We ran rev-vdW-DF2 on VWTe4 in Cmm2 and found that its mean atomic volume is 25.3 Å3/atom.
When Sc2MgO4 in Cmce is calculated with r2SCAN0, the calculated minimum direct band gap is 6.337 eV.
When C20H8S2 in P21/c (at 3 GPa) is calculated with r2SCAN+D3(BJ)-ATM, the mean atomic volume is 9.2 Å3/atom. In experiments on C20H8S2 (P21/c) at ambient pressure, the volume is 10.75 Å³/atom (173 K, diffraction).
When WC in P213 is calculated with DFT-r2SCAN, the mean atomic volume is 10.6 Å3/atom. Measurements on WC (P-6m2) find a volume of 10.38 Å³/atom (diffraction).
We ran DFT-HSE06 on Al3In3P2As4 in P3m1 (-1.5% biaxial strain parallel to (0001)) and found that its calculated bandgap is 1.37 eV.
When cubic perovskite MoBaO3 is calculated with DFT-r2SCAN, the mean atomic volume is 13.2 Å3/atom.
When SrPdP in P63/mmc is calculated with AM05, the near-Fermi-level density of states (DOS, window half-width ≈ 0.2 eV) is 0.572 states/eV per atom.
We ran DFT-PBEsol on In5GaP4Sb2 in Cm (-0.8% biaxial strain in the (001) plane) and found that its mean atomic volume is 27.0 Å3/atom.
We ran DFT-r2SCAN on Hg2Zn3Te5 in I-4m2 (+1.5% biaxial strain in the (001) plane) and found that its perpendicular strain ε_⊥ along the (001) normal is -1.856 %.
We ran rSCAN on Cu2KPSe4 in I222 and found that its electron effective mass m* is 0.66 m_0.
When Pd7Pt3Fe2 in C2/m is calculated with r2SCAN+rVV10, the magnetization M is 0.82 μB per atom.
We ran SCAN+rVV10 on L12 Fe3Ge (ferromagnetic alignment) and found that its mean atomic volume is 12.0 Å3/atom. As measured, Fe3Ge (P63/mmc) has a volume of 12.21 Å³/atom (diffraction).
When WNb2Hf2C5 in R3m (-0.8% biaxial strain parallel to (0001)) is calculated with vdW-DF-cx, the near-Fermi-level density of states (DOS, window half-width ≈ 0.2 eV) is 0.268 states/eV per atom.
When AlNiTcTi in F-43m (in the TiTcPtAl lattice) is calculated with DFT-PBEsol, the near-Fermi-level density of states (DOS, window half-width ≈ 0.2 eV) is 0.222 states/eV per atom, the mean magnitude of the group velocity on the Fermi surface is 2.605 10⁵ m/s, the Voigt–Reuss–Hill shear modulus is 80.97 GPa, the E_VRH is 204.7 GPa, the stiffness matrix element C11 is 256.4 GPa and the stiffness matrix element C12 is 88.88 GPa.
When Pt2Mo-type Ni2V in Immm is calculated with optB86b-vdW, the near-Fermi-level density of states (DOS, window half-width ≈ 0.2 eV) is 0.869 states/eV per atom and the mean magnitude of the group velocity on the Fermi surface is 3.483 10⁵ m/s.
We ran PET-OMat-S (machine-learned potential) on tetragonal IrTi (-2.4% uniaxial strain parallel to [001]) and found that its strain energy per atom is 5.667 meV per atom and its uniaxial stress (+ tensile, − compressive) is -4.855 GPa.
We ran r2SCAN+SOC on Hf4TeS in Amm2 and found that its near-Fermi-level density of states (DOS, window half-width ≈ 0.4 eV) is 0.427 states/eV per atom.
When Zn3S2Se in P63mc (external pressure of 6 GPa) is calculated with GW (G0W0@r2SCAN), the calculated minimum direct band gap is 3.346 eV.
When GaCr3N in Cmcm is calculated with MACE-MPA-0 (machine-learned potential), the mean atomic volume is 11.0 Å3/atom.
We ran DFT-PBEsol on FeMnNi2 in Pmm2 and found that its magnetization M is 1.26 μB per atom.
When Pt2Sn3Te10 in P-3m1 is calculated with rev-vdW-DF2, the mean atomic volume is 28.5 Å3/atom.
When K3BSb2 in C2/c is calculated with HSE12, the calculated bandgap is 1.79 eV.
When Nb2FeCa3O9 in P-3m1 (external pressure of 12 GPa) is calculated with DFT-PBEsol (remark: doubtful: the cells may be in different spin or electronic states, so their differences needn't come from the stated change), the largest on-site spin moment is 0.000 μB.
We ran DFT (LDA) on Bi3Sn3Pd in I4mm and found that its calculated bandgap is 0.00 eV.
We ran DFT-r2SCAN on Ti3Cu4SiGe in P-6 (on the lattice of Hf3Cu4SiGe) and found that its average distance from each atom to its closest neighbor is 2.491 Å and its avg. NN distance at the Ti site (15 neighbors) is 2.974 Å.
We ran DFT-PBEsol on AlAgCo in P3m1 and found that its polycrystalline transverse sound velocity is 2.477 km s⁻¹ and its Debye temperature from elastic constants is 342.1 K.
When Sr2OTe in P4/nmm (external pressure of 6 GPa) is calculated with evGW0@r2SCAN, the strong-absorption onset (α = 10 μm⁻¹) is 4.320 eV, the optical reflectance for 589 nm light is 14.45 %, the n at 589 nm is 2.226, the absorption index k at 589 nm is 0.000, the n at 193 nm is 2.471 and the absorption index k at 193 nm is 1.299.
When CoFe14Mn in Cmmm (-0.5% uniaxial strain parallel to [100]) is calculated with DFT-PBEsol, the maximum distance from Mn to its first-shell neighbors is 2.413 Å and the mean ε_trans is 0.172 %.
When Cd3MnMg4S4Te4 in Cm (+1.5% uniaxial strain parallel to [010]) is calculated with LAK, the largest on-site spin moment is 4.427 μB.
When Pd3PtNb2 in Pmm2 is calculated with DFT-PBEsol, the mean atomic volume is 15.3 Å3/atom.
When ZnBeSe2 in Cm (+0.8% uniaxial strain parallel to [010]) is calculated with DFT-PBEsol, the electron effective mass m* is 0.17 m_0.
When SnIrS4 in P2/m is calculated with r2SCAN+D3(BJ), the ρ_calc is 6.317 g/cm3, the average distance from each atom to its closest neighbor is 2.398 Å, the lattice constant a is 5.037 Å, the cell length b is 3.620 Å, the unit cell dimension c is 6.332 Å and the β (conventional cell) is 90.36 deg.